crystal & symmetry & case & method & V/N [Å³/atom] & lab value \\
\hline
NbMo2Pt2Al6 & Cm & - & PBEsol & 15 & - \\
Sc3CuPt & P2/m & - & HSE06 & 20 & - \\
CaCu2Sn2 & C2/m & - & PBEsol & 21 & - \\
AgCuHgSnTe4 & I-4 & under uniaxial strain of +1.5% in the [100] direction & PBEsol & 31 & - \\
W2TaS2Se2Te2 & P3m1 & - & rev-vdW-DF2 & 22 & - \\
Sr4WSnO8 & P4/mmm & under uniaxial strain of +1.5% in the [100] direction & MACE-MPA-0 (machine-learned potential) & 15 & - \\
Mo12As3P & Fm-3 & - & PET-MAD-S 1.6 (machine-learned potential) & 15 & - \\
L10 VIr & - & - & BLYP & 14 & volume 14.00 Å³/atom (diffraction) \\
In3AlB8 & P6/mmm & - & r2SCAN & 11 & - \\
Y2Mo2O7 & Fd-3m & - & PBEsol & 12 & volume 12.17 Å³/atom (diffraction) \\
Sc2PtAl4Ge2 & I4/mmm & - & PBEsol & 18 & - \\
Sr2CuPd3P4 & P-4m2 & +3% biaxial strain in the (001) plane & PBEsol & 18 & - \\